Formula  Space group  Case  Theory  Remark  Result  experiment
Sr2AgAuCu2Si4  C222  -  r²SCAN  -  longitudinal wave speed c_L in a polycrystal 4.984 km/s; S-wave velocity of the polycrystalline material 2.849 km/s; Debye characteristic temperature from elastic data 355.3 K  -
LaCu2InO4  P-3m1  -1.5% biaxial strain in the (0001) plane  GGA-PBEsol  -  ΔE vs. the undeformed cell 3.386 meV per atom; mean biaxial stress (tension positive) -2.308 GPa  -
GaB2Sb3  P3m1  -  LDA  doubtful: it includes the strain energy of another functional's geometry  ΔE_f 0.35 eV/atom  -
CaCu2SiP  I4mm  -  r²SCAN  -  density 4.799 g/cc; average nearest-neighbour interatomic distance 2.465 angstrom; lattice parameter a 3.991 angstrom; c lattice constant 9.829 angstrom; average distance from the Cu site to its 4 nearest neighbors 2.389 angstrom  -
ordered Mg0.8Cd0.2O  I4/m  with the lattice vectors of Mg4ZnO5  rSCAN  -  theoretical energy gap 3.50 eV  -
SrAuO2  C2/m  -  PBEsol+D3  -  average volume per atom 15.4 Å^3/atom  -
Sc2NbSiO7  Cm  with the lattice vectors of Sc2NbVO7  PET-OMat-S (machine-learned potential)  without LO-TO splitting  highest Γ-point phonon frequency 927 cm-1  -
Ga2AlTe3  C2/m  uniaxial strain ∥ [010]: +1.2%  HSE06+D3(BJ)  -  theoretical energy gap 1.80 eV  -
CoNiIn2  P4/mmm  -  GGA-PBEsol  -  average volume per atom 14.8 Å^3/atom  -
MgSiO3  Pmma  -  HSE06+BSE  -  E_b (lowest direct exciton) 0.811 eV; lowest bright exciton energy 5.814 eV; RI at 589 nm (incl. excitons) 1.709  MgSiO3 (enstatite): refractive index = 1.66 (at 589 nm, single listed value)
Ca2Pd3Ga  R-3m  -  SevenNet-0 (machine-learned potential)  -  bulk modulus 90 GPa  -
SrGeF6  Fm-3m  -  GGA-PBEsol  -  electron band mass 0.66 m_0  -
ordered In0.625Ga0.375P  R3m  -  LDA  -  theoretical minimum direct energy gap 0.435 eV  -
Hf3GeSn2  P3m1  -  LDA  -  average volume per atom 23.4 Å^3/atom  -
ordered CaS0.5Se0.5  R-3m  uniaxial strain ∥ [0001]: +0.75%  r²SCAN  -  ΔE vs. the undeformed cell 0.318 meV per atom; axial stress under uniaxial loading (tensile positive) 0.616 GPa  -
CdNSe2S  P-1  -  r2SCAN+D3(BJ)  -  average S nearest-neighbor distance 1.675 angstrom  -
NbCuAg  P63/mmc  -  HSE  -  DOS within ~0.4 eV of E_F 0.346 states/eV per atom; G_H 73.98 GPa; Hill-averaged Young's modulus 191.5 GPa; maximum phonon frequency at Γ (simulation cell) 231.1 cm-1; formation energy referenced to the P6/mmm phases of NbCu2 and NbAg2 23.17 meV per atom; ν_VRH 0.294  -
V2MnIr3  P4/mmm  -  HSE  -  net magnetic moment μ 1.34 μ_B/atom  -
YScAl2N4  C2/m  +2.4% biaxial strain in the (010) plane  r²SCAN  -  theoretical energy gap 1.24 eV  -
Ag2Al  C2/c  -  LDA  doubtful: it includes the strain energy of another functional's geometry  ΔE_f -0.13 eV/atom  -
α-cristobalite silica  P41212  uniaxial strain ∥ [001]: +1%  HSEsol  -  theoretical minimum direct energy gap 7.372 eV  unstrained SiO2 (P42/mnm): optical gap = 8.75 eV (single crystal, 290 K, optical absorption threshold)
Ag2CdGeS2Te2  C2  -  r²SCAN  -  electron band mass 0.10 m_0  -
CdPtNiPb  F-43m  -  LDA  -  average volume per atom 16.6 Å^3/atom  -
CaAl2Te4  P4/nbm  -  GGA-PBEsol  -  C13 16.26 GPa; C33 83.96 GPa; C44 19.08 GPa; ν_VRH 0.264; longitudinal wave speed c_L in a polycrystal 3.358 km/s; S-wave velocity of the polycrystalline material 1.902 km/s  -